Task: estimate the EAM (force field) result for Co2Ni2Cu4Al7 in P3m1 (-1.2% equibiaxial strain in (0001)).
Answer: E_strain 2.336 meV/atom and average in-plane stress (tensile positive) -2.057 GPa

Q: What does hybrid DFT (HSE06) give for PbSn3S4 in R-3m (1.5 GPa) (remark: doubtful: the step to a band edge, which was taken from another method's bands, may not hold here)?
A: The theoretical band gap is 0.0 eV.

Task: estimate the AM05 result for RuCoB2 in I-4m2 (remark: doubtful: it includes the strain energy of another functional's geometry).
Answer: formation energy -0.3 eV per atom

Q: What does DFT (r2SCAN) give for AuInO2 in P4mm (remark: doubtful: it includes the strain energy of another functional's geometry)?
A: The formation energy is -0.4 eV per atom.

Q: What does DFT (PBE) give for HfTa3C4 in Pm-3m (remark: doubtful)?
A: The electronic density of states near the Fermi level (within about 0.2 eV) is 0.287 states/eV per atom.

Task: estimate the DFT (PBEsol) result for Ru2NiAl3 in Cmmm (-1.5% equibiaxial strain in (001)).
Answer: unit-cell parameter a 4.038 Å, lattice parameter b 12.15 Å, lattice parameter c 3.053 Å, crystallographic density Dx 7.578 g/cm³, mean NN distance 2.506 Å and shortest bond length from Ru to its first coordination sphere 2.479 Å

Task: estimate the DFT (PBEsol) result for Cs2MnTe2 in Ibam (-3% uniaxial strain along [010]).
Answer: theoretical band gap 0.8 eV

Task: estimate the DFT (PBEsol) result for SrPbTi2O6 in Pmm2 (+3% [001]/[100] shear strain).
Answer: static k value 117
Experimentally, unstrained SrPbTi2O6 (alloy, P4mm) has a static permittivity of 813 (298 K, dielectric measurement at 100 Hz).

Task: estimate the DFT (PBEsol) result for ordered Si0.5Ge0.5 in Pmma (+1.2% equibiaxial strain in (100)).
Answer: E_strain 3.480 meV/atom and average in-plane stress (tensile positive) 2.147 GPa

Task: estimate the DFT (PBEsol) result for CoNiSi4 in R-3m (uniaxial strain ε = +0.75% along [0001]).
Answer: atomic volume 13 Å³/atom

Task: estimate the MS2 result for MgSn5O6 in P4mm (+1.6% equibiaxial strain in (001)).
Answer: harmonic mean of the directional hole effective masses 1.584 m0

Q: What does revTPSS give for Sn3Ge4Si3 in Cm (+3% biaxial strain in the (11-20) plane, other dimensions held)?
A: The E_strain is 20.11 meV/atom and the average in-plane stress (tensile positive) is 3.809 GPa.

Q: What does DFT (PBEsol) give for InAlO3 in C2/m?
A: The formation energy is -2.2 eV per atom.

Q: What does PET-MAD-S 1.6 (machine-learned potential) give for Ti5SnN6 in C2/m?
A: The atomic volume is 10 Å³/atom.

Task: estimate the DFT (PBEsol) result for spinel Y2CdS4 (-0.5% equibiaxial strain in (001)).
Answer: electron effective mass 0.22 m0

Q: What does PET-MAD-S 1.6+D3(BJ) (machine-learned potential) give for In3PAsSb in Imm2 (remark: without LO-TO splitting)?
A: The ω_max(Γ) is 293 1/cm.

Task: estimate the HSE03 result for InSbS3 in C2/m.
Answer: theoretical band gap 0.0 eV

Task: estimate the PET-OMAD-S (machine-learned potential) result for a two-dimensional crystal of YCl3 (strained -1.5% along both in-plane axes).
Answer: wavenumber of the lowest-lying optical phonon at the Brillouin zone centre (negative if imaginary) 51.41 1/cm

Task: estimate the DFT (PBEsol) result for ordered MnSe0.5Te0.5 in P-6m2 (+2.4% equibiaxial strain in (0001)).
Answer: electronic density of states near the Fermi level (within about 0.2 eV) 0.077 states/eV per atom and maximum local spin moment 4.020 μB

Q: What does DFT (PBE) give for Si2CN4 in Aea2 (ε_biax = +2% in the (001) plane, all other strains zero) (remark: doubtful)?
A: The harmonic mean of the directional hole effective masses is 2.012 m0.

Q: What does DFT (PBEsol) give for Li3Ag in Fm-3m?
A: The theoretical band gap is 0.0 eV.

Q: What does DFT (PBE) give for FeNiO2 in C2/m (remark: doubtful: it includes the strain energy of another functional's geometry)?
A: The formation energy is -0.7 eV per atom.

Task: estimate the PET-MAD-S 1.6 (machine-learned potential) result for NaMgGa8 in C2/m.
Answer: atomic volume 19 Å³/atom

Q: What does DFT (LDA) give for rock-salt LiF?
A: The formation energy is -3.2 eV per atom.
In the lab, LiF (Fm-3m) shows a formation enthalpy of -146.3 kcal/mol (rock-salt).

Task: estimate the DFT (r2SCAN) result for CsCl-type CoSi.
Answer: net spin moment 0.5 μB/atom

Task: estimate the DFT (PBE) result for ordered Na0.5Li0.5NbO3 in R3 (ε_biax = +1.5% in the (0001) plane, all other strains zero) (remark: doubtful).
Answer: harmonic mean of the directional hole effective masses 2.872 m0

Q: What does LDA (VWN) give for Ag7In3 in P3m1 (-0.75% equibiaxial strain in (0001))?
A: The electronic density of states near the Fermi level (within about 0.2 eV) is 0.329 states/eV per atom.

Task: estimate the PBE+D3(BJ) result for Na2BiSbO6 in R3 (+0.5% equibiaxial strain in (0001)).
Answer: electron effective mass 0.42 m0

Q: What does DFT (PBE) give for ordered Zr0.25Ti0.75O2 in Cmmm (-1.6% equibiaxial strain in (010))?
A: The unit-cell parameter a is 6.523 Å, the lattice parameter b is 6.723 Å, the lattice parameter c is 6.004 Å, the crystallographic density Dx is 4.577 g/cm³, the mean NN distance is 1.957 Å and the shortest bond length from Zr to its first coordination sphere is 2.061 Å.

Q: What does SCAN give for ordered Ge0.5Si0.5O2 in F-43m?
A: The atomic volume is 19 Å³/atom.

Task: estimate the DFT (PBE) result for MgCdZn4O6 in Cm.
Answer: formation energy -1.6 eV per atom

Task: estimate the DFT (PBEsol) result for TiMoAl6 in P4/mmm (-2.4% equibiaxial strain in (001)).
Answer: electronic density of states near the Fermi level (within about 0.2 eV) 0.311 states/eV per atom, E_strain 18.45 meV/atom and average in-plane stress (tensile positive) -8.395 GPa